Calculated properties

When Bi2ZnB2O7 (Pba2, No. 32) is calculated with BEEF-vdW, the bulk modulus is 87 GPa.
We ran RPBE on Sr2CdGe2OS6 (P-421m, No. 113) and found that its calculated smallest direct gap is 2.31 eV. Experiment gives it a band gap of 3.13 eV (powder, 295 K, diffuse reflectance).
We ran r2SCAN, Reuss's bound at 300 K on bcc Cr and found that its bulk modulus is 99 GPa. Experiment gives Cr (Im-3m) a bulk modulus of 162.9 GPa (bcc, 300 K).
We ran optB86b-vdW on GdN (Fm-3m, No. 225) and found that its average volume per atom is 15.2 Å³/atom. As measured, GdN (Fm-3m) has a volume of 15.62 Å³/atom (diffraction).
We ran rev-vdW-DF2 on matlockite-type SrClF (P4/nmm) and found that its a is 4.115 angstrom and its length of lattice vector c is 6.968 angstrom. Experimentally, it has a = 4.126, c = 6.958 Å.
When alpha-Sn (Fd-3m, No. 227) is calculated with r²SCAN, the modulus of elasticity in shear (isotropic) is 25.7 GPa, the polycrystalline elastic modulus E is 64.4 GPa, the polycrystalline Poisson's ratio ν is 0.250, the elastic stiffness coefficient c11 is 66.8 GPa, the elastic stiffness coefficient c12 is 31.0 GPa and the elastic stiffness coefficient c13 is 31.0 GPa. Measurements on Sn (Fd-3m) find a C11 of 69 GPa (semiconducting form) and a C12 of 29 GPa (diamond). Measurements on Sn (I41/amd) find a Young's modulus of 55 GPa (298 K). Measurements on Sn (beta (white tin), I41/amd) find a Poisson's ratio of 0.33. Measurements on Sn (tetragonal, I41/amd) find a shear modulus of 18.4 GPa.
We ran HSE on rhombohedral PrAlO3 (remark: 4f levels left out) and found that its calculated band-gap energy is 5.56 eV.
We ran vdW-DF3-opt2 on Ga4SnSe7 (Pc, No. 7) and found that its a is 7.627 angstrom, its lattice constant b is 6.696 angstrom, its length of lattice vector c is 13.096 angstrom and its interaxial angle β is 107.11 deg. Experiment gives it a = 7.577, b = 6.666, c = 13.023 Å (293 K, X-ray diffraction, on the paper's own axes).
When tausonite (SrTiO3) is calculated with HSE, the calculated smallest direct gap is 3.73 eV. Measurements on it find a smallest direct gap of 3.77 eV (cubic perovskite, single crystal, 300 K, spectroscopic ellipsometry).
When L21 Ru2VGe is calculated with DFT-LDA, the ΔHf is -0.35 eV/atom.
When InP is calculated with LAK, the calculated band-gap energy is 1.29 eV. Experimentally, InP (F-43m) has a band gap of 1.34 eV (298 K).
When α-spodumene (LiAlSi2O6) is calculated with SCAN, the a is 9.476 angstrom, the lattice constant b is 8.366 angstrom, the length of lattice vector c is 5.209 angstrom and the interaxial angle β is 110.41 deg. As measured, it has a = 9.465, b = 8.393, c = 5.219 Å (single crystal, single-crystal XRD at ambient pressure, on the paper's own axes).
We ran PBE+D3 on BaEr2ZnO5 (Pnma) (remark: of the electrons alone, at long wavelengths) and found that its optical refractive index is 2.13 and its optical anisotropy Δn is 0.0230.
When scheelite-type PbWO4 (I41/a) is calculated with vdW-DF-cx, the elastic stiffness coefficient c33 is 94.9 GPa, the elastic stiffness coefficient c44 is 25.0 GPa and the elastic stiffness coefficient c66 is 42.1 GPa.
When A15 V3Sn is calculated with RPBE, the ΔHf is -0.05 eV/atom. In experiments on it, the formation enthalpy is -66.9 kJ/mol (cubic, 298 K).
We ran r²SCAN on pyrite FeS2 (on the r2SCAN+D4 structure) and found that its high-frequency relative permittivity is 15.1. As measured, FeS2 (Pa-3) has an electronic permittivity of 21.32 (infrared reflectivity oscillator fit).
We ran r2SCANh on La3CuO2S3 (Pnma, No. 62) (on the r2SCAN structure) and found that its calculated band-gap energy is 1.81 eV.
When CoGa2O4 (Imma, No. 74) is calculated with RPBE, the ΔHf is -1.34 eV/atom.
We ran optB88-vdW on Ag3PO4 (P-43n) and found that its a is 6.058 angstrom. As measured, it has a = 6.01 Å (H2_1, diffraction).
We ran revPBE+D3 on Sr2SnS3F2 (Pnma, No. 62) and found that its average volume per atom is 20.7 Å³/atom. Measurements on it find a volume of 20.79 Å³/atom (diffraction).
When scheelite-type CaMoO4 is calculated with RPBE, the high-frequency relative permittivity is 3.69.
We ran r²SCAN on wurtz-stannite AgCd2GaS4 and found that its calculated band-gap energy is 1.55 eV. As measured, it has a band gap of 2.15 eV (300 K).
We ran DFT-LDA on NiSO4 (Cmcm, No. 63) and found that its average volume per atom is 10.0 Å³/atom. As measured, it has a volume of 10.68 Å³/atom (diffraction).
We ran revPBE+D3 on CsGdHgSe3 (Cmcm, No. 63) and found that its a is 4.233 angstrom, its lattice constant b is 15.918 angstrom and its length of lattice vector c is 11.021 angstrom. In the lab, it shows a = 4.276, b = 15.877, c = 11.114 Å (153 K, diffraction, on the paper's own axes).